Relaxed structures from a DFT study of Ga on C's site in SiC (F-43m)

They can include metastable forms, forms that only their symmetry keeps from distorting, and reference structures, such as a clean host or a free molecule. Many lattices were held, and may come from another functional.

A supercell with the defect (31 C, 1 Ga and 32 Si atoms, charge +1, net moment 2 μB), relaxed in r2SCAN:
64
Lattice="0 8.7081 0 -8.7081 0 0 0 0 8.7081" pbc="T T T"
Ga -7.62 1.089 1.089
C -3.266 1.089 1.089
C -5.395 3.314 1.095
C -1.136 3.314 1.082
C -7.62 5.443 1.089
C -3.266 5.443 1.089
C -5.395 7.572 1.082
C -1.136 7.572 1.095
Si -4.342 2.18 2.179
Si -6.529 4.367 2.179
Si -2.203 4.381 2.186
Si -4.328 6.505 2.186
Si -0.002 6.519 2.179
Si -2.19 8.707 2.179
Si -0.18 2.357 2.357
Si -6.352 8.529 2.357
C -5.395 1.095 3.313
C -1.136 1.083 3.313
C -7.613 3.314 3.313
C -3.267 3.271 3.271
C -5.438 5.441 3.271
C -1.093 5.445 3.271
C -7.626 7.572 3.313
C -3.264 7.615 3.271
Si -6.529 2.18 4.367
Si -2.203 2.187 4.38
Si -4.352 4.356 4.356
Si -0.009 4.381 4.38
Si -6.522 6.505 4.381
Si -2.179 6.53 4.356
Si -4.328 8.699 4.381
Si -0.002 8.707 4.367
C -7.62 1.089 5.443
C -3.266 1.089 5.443
C -5.438 3.271 5.441
C -1.093 3.271 5.444
C -7.62 5.443 5.443
C -3.266 5.443 5.443
C -5.438 7.615 5.444
C -1.093 7.615 5.441
Si -4.328 2.187 6.505
Si -0.002 2.18 6.519
Si -6.522 4.381 6.505
Si -2.179 4.356 6.529
Si -4.352 6.53 6.529
Si -0.009 6.505 6.505
Si -6.529 8.707 6.519
Si -2.203 8.699 6.505
C -5.395 1.083 7.572
C -1.136 1.095 7.572
C -7.626 3.314 7.572
C -3.264 3.271 7.615
C -5.438 5.445 7.615
C -1.093 5.441 7.615
C -7.613 7.572 7.572
C -3.267 7.615 7.615
Si -6.352 2.357 8.529
Si -0.18 8.529 8.529
Si -2.19 2.18 8.706
Si -4.328 4.381 8.699
Si -0.002 4.367 8.706
Si -6.529 6.519 8.706
Si -2.203 6.505 8.699
Si -4.342 8.707 8.706

A supercell with the defect (107 C, 1 Ga and 108 Si atoms, charge +1, net moment 2 μB), relaxed in r2SCAN:
216
Lattice="0 13.0622 0 -13.0622 0 0 0 0 13.0622" pbc="T T T"
Si -2.198 2.177 0
Si -10.886 10.864 0
Ga -11.938 1.125 1.05
C -7.618 1.091 1.086
C -3.271 1.086 1.091
C -9.72 3.342 1.082
C -5.442 3.268 1.088
C -1.127 3.3 1.083
C -11.972 5.444 1.086
C -7.591 5.471 1.088
C -3.28 5.457 1.086
C -9.794 7.62 1.088
C -5.441 7.621 1.088
C -1.091 7.618 1.09
C -11.977 9.791 1.091
C -7.606 9.782 1.086
C -3.29 9.772 1.094
C -9.762 11.936 1.083
C -1.155 11.907 1.102
C -5.445 11.971 1.09
Si -6.529 -0.001 2.178
Si -8.693 2.188 2.168
Si -4.361 2.179 2.18
Si -10.874 4.369 2.168
Si -6.527 4.362 2.177
Si -2.212 4.388 2.187
Si -8.7 6.536 2.177
Si -4.362 6.538 2.181
Si -0.001 6.533 2.178
Si -10.883 8.701 2.18
Si -6.524 8.7 2.181
Si -2.185 8.699 2.181
Si -8.675 10.85 2.187
Si -4.363 10.877 2.181
Si -0.01 10.856 2.186
Si -2.206 13.053 2.187
Si -0.199 2.328 2.375
Si -10.734 12.864 2.375
C -9.762 1.094 3.303
C -5.445 1.087 3.268
C -1.154 1.075 3.331
C -11.968 3.3 3.303
C -7.616 3.269 3.268
C -3.274 3.269 3.273
C -9.794 5.446 3.268
C -5.443 5.446 3.269
C -1.094 5.448 3.271
C -11.975 7.618 3.268
C -7.617 7.619 3.269
C -3.271 7.617 3.271
C -9.793 9.788 3.273
C -5.445 9.792 3.271
C -1.097 9.785 3.274
C -11.988 11.908 3.331
C -7.614 11.969 3.271
C -3.277 11.965 3.275
Si -10.886 2.177 4.375
Si -6.527 2.181 4.357
Si -2.224 2.181 4.401
Si -8.706 4.357 4.355
Si -4.362 4.361 4.361
Si -0.01 4.387 4.389
Si -10.881 6.535 4.357
Si -6.531 6.532 4.357
Si -2.185 6.536 4.362
Si -8.701 8.701 4.361
Si -4.357 8.706 4.359
Si -0.004 8.699 4.362
Si -10.881 10.838 4.401
Si -6.526 10.878 4.362
Si -2.184 10.878 4.361
Si -8.675 13.052 4.389
Si -4.363 13.058 4.362
Si -0.01 13.053 4.383
C -11.977 1.086 5.448
C -9.794 3.268 5.446
C -5.443 3.268 5.446
C -7.618 5.444 5.442
C -3.268 5.444 5.446
C -9.794 7.619 5.446
C -5.444 7.619 5.445
C -1.093 7.617 5.448
C -7.618 9.794 5.446
C -3.27 9.793 5.447
C -5.445 11.969 5.448
C -7.606 1.092 5.457
C -3.29 1.083 5.467
C -1.096 3.269 5.451
C -11.971 5.456 5.457
C -11.979 9.773 5.466
C -9.793 11.966 5.451
C -1.097 11.965 5.454
Si -8.703 2.181 6.536
Si -4.364 2.18 6.541
Si -0.003 2.179 6.538
Si -10.881 4.359 6.536
Si -6.529 4.359 6.53
Si -2.184 4.361 6.539
Si -8.703 6.533 6.53
Si -4.356 6.533 6.533
Si -0.004 6.538 6.539
Si -10.882 8.699 6.541
Si -6.529 8.706 6.533
Si -2.182 8.706 6.534
Si -8.701 10.878 6.539
Si -4.357 10.88 6.534
Si -0.004 10.877 6.54
Si -10.883 13.059 6.538
Si -6.524 13.058 6.539
Si -2.185 13.058 6.54
C -9.794 1.089 7.62
C -5.441 1.089 7.618
C -1.091 1.087 7.622
C -11.974 3.268 7.62
C -7.614 3.27 7.615
C -3.268 3.268 7.62
C -9.792 5.449 7.615
C -5.441 5.444 7.619
C -1.092 5.445 7.62
C -11.974 7.621 7.618
C -7.618 7.621 7.619
C -3.268 7.619 7.621
C -9.794 9.794 7.62
C -5.444 9.795 7.621
C -1.093 9.792 7.622
C -11.975 11.971 7.622
C -7.617 11.97 7.62
C -3.271 11.969 7.622
Si -8.7 0 8.704
Si -0.001 -0.001 8.707
Si -10.879 2.183 8.705
Si -6.518 2.181 8.695
Si -2.18 2.181 8.705
Si -8.698 4.364 8.697
Si -4.353 4.359 8.707
Si 0 4.362 8.704
Si -10.881 6.544 8.695
Si -6.527 6.535 8.704
Si -2.18 6.532 8.708
Si -8.703 8.71 8.707
Si -4.356 8.706 8.706
Si -0.004 8.7 8.701
Si -10.881 10.882 8.705
Si -6.531 10.882 8.708
Si -2.185 10.878 8.703
Si -4.362 13.058 8.701
C -11.972 1.091 9.795
C -7.591 1.089 9.768
C -3.28 1.091 9.783
C -9.784 3.278 9.781
C -5.438 3.27 9.791
C -1.091 3.268 9.793
C -7.613 5.449 9.791
C -3.265 5.444 9.796
C -11.973 5.471 9.769
C -9.792 7.624 9.791
C -5.441 7.621 9.795
C -1.092 7.619 9.794
C -11.971 9.782 9.783
C -7.619 9.797 9.796
C -3.269 9.794 9.795
C -9.794 11.972 9.793
C -5.443 11.97 9.794
C -1.094 11.968 9.791
Si -8.659 2.189 10.836
Si -10.873 4.403 10.836
Si -10.874 0.009 10.871
Si -6.527 0 10.877
Si -13.053 2.188 10.871
Si -4.359 2.181 10.88
Si -6.52 4.364 10.875
Si -2.178 4.357 10.883
Si -8.698 6.542 10.875
Si -4.353 6.533 10.88
Si 0 6.536 10.877
Si -10.881 8.703 10.88
Si -6.53 8.71 10.88
Si -2.184 8.7 10.878
Si -8.706 10.885 10.883
Si -4.362 10.878 10.878
Si -0.01 10.85 10.852
Si -2.212 13.052 10.852
C -9.72 1.095 11.897
C -1.127 1.094 11.939
C -11.967 3.342 11.898
C -11.969 11.936 11.939
C -5.442 1.089 11.971
C -7.603 3.278 11.961
C -3.269 3.268 11.971
C -5.438 5.449 11.969
C -1.091 5.446 11.971
C -9.784 5.459 11.961
C -11.974 7.62 11.971
C -7.613 7.624 11.969
C -3.269 7.619 11.971
C -9.794 9.793 11.971
C -5.443 9.794 11.971
C -1.096 9.788 11.97
C -7.616 11.972 11.971
C -3.274 11.966 11.97
Si -10.693 2.368 12.872
Si -0.199 12.863 12.911
Si -8.693 0.009 13.051
Si -6.527 2.183 13.056
Si -13.053 4.369 13.051
Si -8.658 4.404 13.051
Si -4.359 4.359 13.058
Si -10.879 6.535 13.056
Si -6.518 6.544 13.058
Si -2.18 6.535 13.058
Si -8.703 8.703 13.058
Si -4.364 8.698 13.059
Si -0.003 8.701 13.06
Si -2.224 10.838 13.058
Si -6.527 10.882 13.058
Si -4.361 13.059 13.06

A supercell with the defect (31 C, 1 Ga and 32 Si atoms, charge +1, net moment 2 μB), relaxed in HSE06 with r2SCAN's correction to the forces for the k-mesh:
64
Lattice="0 8.6873 0 -8.6873 0 0 0 0 8.6873" pbc="T T T"
Ga -7.6 1.087 1.084
C -3.259 1.085 1.087
C -5.381 3.306 1.094
C -1.134 3.304 1.08
C -7.603 5.429 1.087
C -3.259 5.429 1.087
C -5.383 7.553 1.08
C -1.136 7.552 1.094
Si -4.331 2.175 2.173
Si -6.513 4.357 2.173
Si -2.198 4.371 2.179
Si -4.316 6.49 2.179
Si -0.001 6.504 2.173
Si -2.183 8.686 2.173
Si -0.186 2.358 2.358
Si -6.329 8.501 2.358
C -5.383 1.092 3.306
C -1.136 1.077 3.308
C -7.595 3.304 3.306
C -3.26 3.261 3.263
C -5.426 5.427 3.263
C -1.092 5.43 3.263
C -7.61 7.552 3.308
C -3.258 7.596 3.263
Si -4.341 4.347 4.344
Si -2.173 6.514 4.345
Si -6.513 2.175 4.355
Si -2.198 2.182 4.37
Si -0.008 4.371 4.369
Si -6.506 6.489 4.37
Si -4.316 8.68 4.369
Si -0.001 8.686 4.355
C -7.603 1.085 5.431
C -3.259 1.085 5.43
C -5.426 3.261 5.429
C -1.091 3.261 5.432
C -7.603 5.429 5.43
C -3.259 5.429 5.431
C -5.426 7.596 5.432
C -1.092 7.596 5.429
Si -4.315 2.182 6.487
Si -0.001 2.175 6.502
Si -2.173 4.347 6.512
Si -6.505 4.372 6.487
Si -4.341 6.515 6.512
Si -0.008 6.49 6.488
Si -6.513 8.686 6.502
Si -2.198 8.68 6.488
C -5.381 1.078 7.553
C -1.134 1.092 7.555
C -7.609 3.306 7.553
C -3.257 3.261 7.598
C -5.426 5.43 7.598
C -1.091 5.427 7.598
C -7.595 7.553 7.555
C -3.26 7.596 7.598
Si -6.328 2.36 8.5
Si -0.186 8.501 8.501
Si -2.183 2.175 8.685
Si -4.315 4.372 8.677
Si -0.001 4.357 8.684
Si -6.513 6.504 8.685
Si -2.198 6.489 8.677
Si -4.331 8.686 8.684

A supercell with the defect (31 C, 1 Ga and 32 Si atoms, charge +1, net moment 2 μB), relaxed in PBEsol with r2SCAN's correction to the forces for the k-mesh:
64
Lattice="0 8.7165 0 -8.7165 0 0 0 0 8.7165" pbc="T T T"
Ga -7.633 1.083 1.096
C -3.269 1.089 1.091
C -5.403 3.313 1.102
C -1.141 3.319 1.081
C -7.628 5.447 1.091
C -3.27 5.446 1.09
C -5.397 7.575 1.081
C -1.137 7.579 1.097
Si -2.188 0 2.179
Si -4.345 2.181 2.182
Si -6.535 4.372 2.182
Si -2.205 4.387 2.189
Si -4.33 6.511 2.189
Si 0 6.528 2.179
Si -0.181 2.37 2.36
Si -6.347 8.535 2.36
C -5.397 1.098 3.321
C -1.137 1.082 3.316
C -7.619 3.319 3.321
C -3.271 3.273 3.275
C -5.444 5.446 3.275
C -1.095 5.45 3.274
C -7.635 7.58 3.316
C -3.267 7.622 3.274
Si 0 0 4.367
Si -6.535 2.182 4.369
Si -2.204 2.19 4.383
Si -4.356 4.361 4.36
Si -0.01 4.387 4.384
Si -6.526 6.513 4.383
Si -2.18 6.537 4.359
Si -4.33 8.707 4.384
C -7.628 1.089 5.449
C -3.27 1.089 5.449
C -5.445 3.272 5.449
C -7.627 5.446 5.449
C -3.269 5.447 5.449
C -1.095 7.622 5.446
C -1.095 3.273 5.45
C -5.444 7.621 5.45
Si -4.333 2.189 6.512
Si -0.003 2.181 6.524
Si -6.527 4.384 6.512
Si -2.181 4.361 6.535
Si -4.356 6.535 6.535
Si -0.01 6.511 6.509
Si -6.535 8.714 6.524
Si -2.205 8.707 6.509
C -5.403 1.077 7.582
C -1.142 1.098 7.576
C -7.639 3.313 7.582
C -3.27 3.272 7.624
C -5.445 5.447 7.624
C -1.095 5.446 7.623
C -7.619 7.575 7.576
C -3.271 7.621 7.623
Si -6.351 2.365 8.531
Si -0.182 8.535 8.526
Si -2.19 2.182 8.714
Si -4.333 4.384 8.706
Si -0.003 4.372 8.714
Si -6.535 6.526 8.714
Si -2.204 6.513 8.706
Si -4.345 8.714 8.714
